{"compound": "In4AlP4Sb", "space_group": "Imm2", "method": "r2SCAN", "mass density [g/cc]": 4.638, "average nearest-neighbor distance [angstrom]": 2.542, "cell length a [angstrom]": 4.201, "unit cell dimension b [angstrom]": 4.202, "lattice parameter c [angstrom]": 29.68, "average distance from the Al site to its 4 nearest neighbors [angstrom]": 2.428}
{"compound": "Nb₃PbO₆", "space_group": "P6₃22, hexagonal", "method": "r2SCAN", "N(E) within ~0.4 eV of EF [states/eV per atom]": 0.424}
{"compound": "fluorine (F)", "space_group": "Cmce, orthorhombic", "method": "LDA", "electron effective mass [m_0]": 3.18}
{"compound": "Mg2NiAl", "space_group": "P63/mmc", "system": "-1.5% uniaxial strain along [1-100]", "method": "HSE06", "computed band gap [eV]": 0.00}
{"compound": "MnTiMoCo", "space_group": "P4mm, tetragonal", "method": "PET-OMat-S (machine-learned potential)", "E_f [eV/atom]": -0.11}
{"compound": "PbO", "space_group": "Pmn21", "method": "rev-vdW-DF2", "V/N [Å³ per atom]": 19.1, "lab value": "PbO (P4/nmm): volume 19.64 Å³/atom (diffraction)"}
{"compound": "CoPt₆Sn", "space_group": "P4/mmm, tetragonal", "system": "+2% biaxial strain in the (001) plane", "method": "AM05", "magnetic moment [μB per atom]": 0.44}
{"compound": "NaPb2Fe2N3", "space_group": "C2/c", "method": "r2SCAN", "remark": "doubtful", "E_f [eV/atom]": 0.26}
{"compound": "MgMn2C", "space_group": "R3m", "method": "r2SCAN", "incompressibility [GPa]": 108}
{"compound": "BaSr₂Mg₃O₆", "space_group": "C2, monoclinic", "system": "+4.5% shear strain between [100] and [010]", "method": "r²SCAN+D3(BJ)-ATM+SOC", "electron effective mass [m_0]": 0.43}
{"compound": "Mg₂Pt₃Si", "space_group": "R3̄m, rhombohedral", "method": "PET-OMat-S (machine-learned potential)", "single-crystal elastic constant C44 [GPa]": 47.03, "νH": 0.298, "longitudinal sound speed in the polycrystalline material [km s⁻¹]": 4.622, "aggregate shear-wave velocity VS [km s⁻¹]": 2.477, "Debye temperature derived from elastic moduli [K]": 324.6}
{"compound": "CaVAsO₆", "space_group": "P312, trigonal", "method": "HSE06", "computed band gap [eV]": 3.09}